Simulation summary

At the PBE level, monoclinic titanium vanadium oxide (TiVO4) [Pc, no. 7] shows a mean atomic volume of 10.4 Å3/atom.

According to PW91, orthorhombic niobium carbide (Nb4C3) [Fmmm, no. 69] has a near-Fermi-level density of states (DOS, window half-width ≈ 0.4 eV) of 0.430 states/eV per atom.

According to PBEsol, monoclinic TiNbGe2Si2 (1 0 0) [C2, no. 5] (8.5 Å thin film) has a surface energy of 1.92 J m-2.

At the PET-OMat-S+D3(BJ) (machine-learned potential) level, the point defect v_Si^{×} (site 1 of 3) in trigonal ordered Sn0.5Si0.5C [P3m1, no. 156] (vs. pure elements, 36 atoms/cell) shows an energy of formation of 6.92 eV.

At the HSE06 level, a 2D sheet of rhombohedral SnBiSbTe4 [R3m, no. 160] (layer count 1) (remark: doubtful) shows an EA of 4.30 eV.

At the HSE06@PBE level, the point defect v_Se^{×} in monoclinic SnPtS2Se2 [P2/m, no. 10] (simulation box of 24 atoms) shows a theoretical maximum gap around the Fermi energy of 0.404 eV and a theoretical ε(lowest unoccupied) − ε(highest occupied) of 0.404 eV.

At the PBE level, the (1 0 0) face of tetragonal potassium lanthanum titanium oxide (KLaTi2O6) [I-42m, no. 121] (5.5 Å thin film) shows an EA of 1.95 eV.

At the r2SCAN+D3(BJ) level, the point defect v_Ga^{×} (site 2 of 2) in monoclinic intermetallic LiCdGa2 [P2/m, no. 10] (simulation box of 24 atoms) (remark: doubtful: the k-mesh, or the interpolation on it, may be too coarse) shows a near-Fermi-level density of states (DOS, window half-width ≈ 0.4 eV) of 0.301 states/eV per atom.

At the PBEsol level, the point defect W_Mo in WC-type molybdenum monocarbide (1 of 18 replaced) shows a substitution energy E_sub of -0.01 eV.

According to PBEsol, rhombohedral Sn4S6TeSe [R3m, no. 160] has a mean atomic volume of 24.8 Å3/atom.

At the revPBE level, hexagonal molybdenum tantalum telluride (MoTaTe4) [P-6m2, no. 187] shows a near-Fermi-level density of states (DOS, window half-width ≈ 0.4 eV) of 0.436 states/eV per atom.

At the PBEsol level, monoclinic intermetallic Fe4Co (1 0 0) [C2/m, no. 12] (10.5 Å thin film) (remark: doubtful) shows a theoretical band gap Eg of 0.00 eV.

At the PBEsol level, the point defect Li_Mg in trigonal intermetallic CaMg2Bi2 [P-3m1, no. 164] (1 of 12 replaced) shows a substitution energy E_sub of 0.05 eV.

According to PBEsol, a 2D sheet of ordered MoTe0.5S1.5 has an ionization potential of 5.40 eV.

According to HSE06, Te substituting for Se in a sheet of GeSe (1 in 18) has an EA of 3.23 eV.

According to PBEsol, rhombohedral ordered AlP0.5As0.5 (11-20) [R3m, no. 160] (3.9 Å thin film) has a theoretical band gap Eg of 2.02 eV.

According to rSCAN, the (110) surface of C [Fd-3m] (8.8 Å film, hydrogen-capped) (remark: doubtful: it includes the strain energy of another functional's geometry) has a surface energy γ relative to the bulk crystal and gas-phase H2 of -0.902 J m-2.

According to revPBE, the (11-20) surface of B2NP [R3m] (8.7 Å film) has an EA of 4.50 eV.

At the PET-MAD-S 1.6 (machine-learned potential) level, the point defect v_As^{×} in rock-salt scandium arsenide [Fm-3m, no. 225] (32-atom supercell, As-rich conditions) shows an energy of formation of 3.56 eV.

According to HSE06@PBE, the (1 1 0) face of cubic cesium rubidium platinum chloride (CsRbPtCl6) [F-43m, no. 216] (14.7 Å thin film) has a theoretical direct gap Eg,dir of 3.311 eV.

At the PBEsol level, rock-salt lithium iodide (1 1 0) (4.2 Å thin film) shows an ionization potential of 5.96 eV. As measured, LiI (Fm-3m) has an ionisation energy of 7.3 eV (photoemission threshold).

At the PBEsol level, the point defect Cl_O (site 1 of 2) in tetragonal cesium tantalum oxide (Cs3TaO8) [I-42m, no. 121] (1 of 16 replaced) shows a substitution energy E_sub of -0.21 eV.

According to HSE06@PBE, the (10-11) surface of In2S3 [R-3c] (11.0 Å film) has a theoretical direct gap Eg,dir of 1.718 eV. As measured, bulk In2S3 (β, I41/amd) has a smallest direct gap of 2.03 eV (300 K, optical).

At the r2SCAN level, the (0001) surface of corundum-type In2O3 [R-3c] (14.8 Å film) shows an ionization potential of 6.43 eV. In the lab, In2O3 (Ia-3) shows an ionisation energy of 8.15 eV.

At the PBE level, orthorhombic scandium tantalate [Cmc21, no. 36] (remark: doubtful: it includes the strain energy of another functional's geometry) shows a formation energy per atom of -3.12 eV per atom.

According to PBE0@PBE, a 2D sheet of orthorhombic ordered Sn0.5Ge0.5Se [Pmc21, no. 26] (2-layer) has a theoretical direct gap Eg,dir of 1.864 eV.

At the PBEsol level, hexagonal intermetallic Hf5GaSn3 [P63/mcm, no. 193] shows an a-axis lattice constant of 8.538 Å and a unit cell dimension c of 5.754 Å. In experiments on it, a = 8.556, c = 5.786 Å (single crystal, single-crystal X-ray diffraction).

According to PBE, cubic NiPS [P213, no. 198] has a near-Fermi-level density of states (DOS, window half-width ≈ 0.4 eV) of 0.519 states/eV per atom.

At the PBE level, tetragonal hafnium silicate (1 0 0) [I-4m2, no. 119] (3.7 Å thin film) shows a surface energy of 0.67 J m-2.

According to r2SCAN, orthorhombic yttrium scandium indium nitride (Y2Sc2In3N7) [Imm2, no. 44] has a static εr of 74.4.

At the PBE level, hexagonal intermetallic Ta6In5 [P63/mmc, no. 194] shows a near-Fermi-level density of states (DOS, window half-width ≈ 0.4 eV) of 0.511 states/eV per atom.

According to MACE-MPA-0 (machine-learned potential), orthorhombic palladium nickel silicide (PdNiSi2) [Pmn21, no. 31] (remark: without LO-TO splitting) has a highest phonon wavenumber at q = 0 (without LO–TO splitting) of 380 cm-1.